Computed values

- iron(II) chromate (FeCrO4), free-standing 2D crystal, εyy = +3%, other strain components zero, y in-plane and ⊥ shortest lattice vector: PET-OMat-S (machine-learned potential) E_strain 6.283 meV per atom, uniaxial stress (tension positive) 2.482 N/m
- InGa2AlO6 (space group R3, no. 146): HSE06@PBE theoretical minimum direct band gap 4.441 eV
- TlBiS2 (space group R-3m), at 4 GPa: DFT-r2SCAN theoretical minimum direct band gap 0.424 eV; vs expt.: TlBiS2 (R-3m) at ambient pressure: band gap 0.4 eV
- ZrSi2O6 (space group C222, no. 21), at a pressure of 12 GPa: DFT-PBEsol effective mass of electrons 0.73 m_0
- EuPb3 (space group P4/mmm, no. 123), +5.4% shear, axes [110] and [001]: DFT-PBEsol N(E) within ~0.4 eV of EF 1.081 states/eV per atom, maximum atom-resolved spin moment 6.563 Bohr magnetons, E_strain 7.439 meV per atom, σ_shear 1.568 GPa
- Tl2MnF4 (space group P4122, no. 91): PBE+U maximum atom-resolved spin moment 4.670 Bohr magnetons
- LiMg6CrO8 (space group P4/mmm, no. 123): DFT-PBEsol ρ 3.766 g cm⁻³, mean nearest-neighbour (NN) spacing 2.030 Å, a-axis lattice constant 4.156 Å, lattice parameter c 8.495 Å, mean distance between the chromium site and the 6 closest atoms 2.034 Å
- MgFeAu (space group Amm2, no. 38), at a pressure of 5 GPa: AM05 net magnetization 0.83 Bohr magnetons per atom
- InNa7O4 (space group Cmmm): MACE-MPA-0 (machine-learned potential) compression modulus 38 GPa
- NiAg11Sn3Sb (space group Pm), -2% biaxial strain in the (100) plane: DFT-PBEsol volume per atom 17.6 Å^3/atom
- In3Ga2P3As2 (space group Imm2, no. 44), +1.5% (010) biaxial strain, out-of-plane dimension fixed: DFT (LDA) (remark: doubtful: the gap is so narrow that the bands may be inverted) effective mass of electrons 0.03 m_0
- h-scandium mononitride (space group P63/mmc, no. 194), P63/mmc before relaxation: DFT-PBEsol volume per atom 13.1 Å^3/atom; vs expt.: ScN (Fm-3m): volume 11.46 Å³/atom (diffraction)
- SnGeF8 (space group C2/m): PBE+D3(BJ) a-axis lattice constant 9.236 Å, lattice constant b 4.008 Å, lattice parameter c 7.945 Å, ρ 4.280 g cm⁻³, mean nearest-neighbour (NN) spacing 1.858 Å, angle β between the conventional lattice vectors a and c 115.1 degrees
- Pb2RuTaO6 (space group P4/mmm), +1% uniaxial strain along [001]: MACE-MPA-0 (machine-learned potential) volume per atom 13.5 Å^3/atom
- cubic BaZrO3 (space group Pm-3m), started as Pm-3m: DFT (LDA) formation enthalpy -3.68 eV/atom; vs expt.: formation enthalpy -1769 kJ/mol (cubic, 298 K)
- HfCoSi (space group Pnma, no. 62): DFT-PBE maximum atom-resolved spin moment 0.000 Bohr magnetons